Computed values

With r2SCAN, we obtain for calcium ferrite-type SrIn2O4 a formation energy per atom of -2.2 eV per atom. With r²SCAN+rVV10, we obtain for Cs2P4S11 (space group P1, no. 1) a mass density of 2.80 g/cm³, a decomposition energy (negative if stable) of 33 meV per atom and a crystal binding energy relative to isolated atoms of 3.47 eV per atom. With PBE, we obtain for RbPF6 (space group R-3m, no. 166) a volume per atom of 16 Å³ per atom. With r2SCAN, we obtain for MgOsGe2 (space group Cmcm, no. 63) a mass density of 9.37 g/cm³, a decomposition energy (negative if stable) of 19 meV per atom, a crystal binding energy relative to isolated atoms of 4.54 eV per atom and a density of states at the Fermi energy of 0.14 per eV per atom. Calculations on Fe2OCl2 (space group Fddd, no. 70) with r²SCAN+U yield a volume per atom of 17 Å³ per atom. Calculations on Rb2PdCl5 (space group I4/mmm, no. 139) with HSEsol yield a computed electronic band gap of 0.8 eV. Calculations on Fe2O3 (space group I212121, no. 24) with r²SCAN+U yield a volume per atom of 11 Å³ per atom. Experiment gives Fe2O3 (R-3c) a volume of 10.09 Å³/atom (diffraction). Calculations on Ca5SnBr6 (space group C2/m, no. 12) with DD-r²SCANH with spin-orbit coupling yield a DD-r2SCANH minimum direct gap minus fundamental gap of 0.00 eV. With r²SCAN+U, we obtain for BeMnAl2O6 (space group Pmn21, no. 31) (remark: the magnetic order is undecided) a largest local moment of 2.55 μB, a saturation magnetization of 0.41 T and a FM stabilisation energy against the most favourable competing order of 0.0 meV per magnetic atom. Calculations on RbMn3CrO8 (space group P-3m1, no. 164) with r²SCAN+rVV10 yield a decomposition energy (negative if stable) of 34 meV per atom. With r2SCAN, we obtain for BeSiO3 (space group Cc, no. 9) (without spin polarization) a formation energy per atom of -2.9 eV per atom. With r²SCAN+rVV10, we obtain for (H3O)2Sr(SO4)2 (space group R-3c) a mass density of 2.89 g/cm³, a decomposition energy (negative if stable) of 5 meV per atom and a crystal binding energy relative to isolated atoms of 4.25 eV per atom. With r2SCAN, we obtain for TlNbF6 (space group R-3m, no. 166) a formation energy per atom of -3.1 eV per atom. Calculations on PbLaSbO6 (space group P6322, no. 182) with HSE06 yield a computed smallest valence-to-conduction band separation at the same k-point of 3.88 eV. Calculations on CaBe2As2 (space group P-3m1, no. 164) with the RPA on formation and cohesion (on PBEsol's orbitals) yield a compound formation energy from RPA total energies of -0.73 eV per atom and an atomisation energy per atom within the random phase approximation (RPA) of 3.44 eV per atom. Calculations on CdCrF4 (space group I4/mcm, no. 140) with r²SCAN+U yield a formation energy per atom of -2.6 eV per atom. Calculations on ordered Mg0.5Cd0.5S (space group F-43m, no. 216) (wavelength: 2090) with at 2090 nm, r²SCAN carried to HSE06's gap by Miller's rule yield a largest effective nonlinear optical coefficient d_eff under phase matching at 2090 nm of 0.00 pm/V, a NLO FOM d²/n³ (phase-matched, 2090 nm) of 0.00 pm²/V², a powder SHG coefficient at 2090 nm of 4.07 pm/V and a largest second-harmonic d coefficient for all-parallel polarisations at a fundamental wavelength of 2090 nm of 5.56 pm/V. With r2SCAN, we obtain for CrB2 (space group P63/mmc, no. 194) a computed electronic band gap of 0.0 eV. As measured, CrB2 (P6/mmm) has a band gap of 0 eV (a metal, no gap). Calculations on the (001) surface of YMoC2 (space group Pnma) with r2SCAN yield an E_surf of 1.8 J/m2. With DD-r²SCANH with spin-orbit coupling, we obtain for Lu2HfO4S (space group Cmc21, no. 36) a DD-r2SCANH minimum direct gap minus fundamental gap of 0.00 eV. With r2SCAN, we obtain for LuZrCo4B4 (space group P4/mmm, no. 123) a formation energy per atom of -0.6 eV per atom. With r²SCAN+rVV10, we obtain for Hf4C3Br2 (space group R-3m, no. 166) a total magnetic moment per atom of 0.0 μB/atom. With r2SCAN, we obtain for Ti4Ni2As3 (space group Amm2, no. 38) a formation energy per atom of -0.9 eV per atom. With HSE06, we obtain for NaLiBe2As2 (space group P-3m1, no. 164) a computed electronic band gap of 2.0 eV.